Simulation summary

IrF3 (space group R-3c), (11-20) surface, 12.4 Å film
functional: HISS+SOC
ionisation energy: 8.5 eV

delafossite CuScO₂ (space group R3̄m, rhombohedral), Au_Cu defect, doped with 6.25% gold
functional: B1WC
computed widest gap in the density of states around EF: 3.586 eV
computed HOMO-LUMO gap: 3.586 eV
lab value: undoped CuScO2 (3-layer polytype, R-3m): optical gap 3.88 eV (powder, UV-vis absorption spectra)

Ga2Se5 (space group C2/m)
functional: PET-OMAD-S+D3(BJ) (machine-learned potential)
formation energy: -0.4 eV per atom

RuCoNi (space group Pmm2)
functional: DFT-PBEsol
total magnetic moment per atom: 0.6 Bohr magnetons per atom

α-FeSi₂, (110) face, slab thickness = 9.5 Å
functional: HISS
remark: doubtful: it includes the strain energy of another functional's geometry
surface energy: 2.4 J/m2

monoclinic InSnS₂Br (space group P2₁/m, monoclinic), sheet, 1L nanosheet
functional: hybrid DFT (HSE06)
computed band gap: 2.5 eV

orthorhombic MnTiO₄ (space group Cccm, orthorhombic), Ti_Mn× defect, supercell of 36 atoms
functional: DFT (r2SCAN)
average displacement of first-nearest-neighbor atoms away from the defect site: 0.053 Å
largest displacement of a host atom: 0.166 Å

thortveitite (Sc2Si2O7) (space group C2/m), Pd substituting for Sc, 10% Pd
functional: optB88-vdW
total spin moment per cell: 1 μ_B
largest local magnetic moment (spin contribution): 0.588 μ_B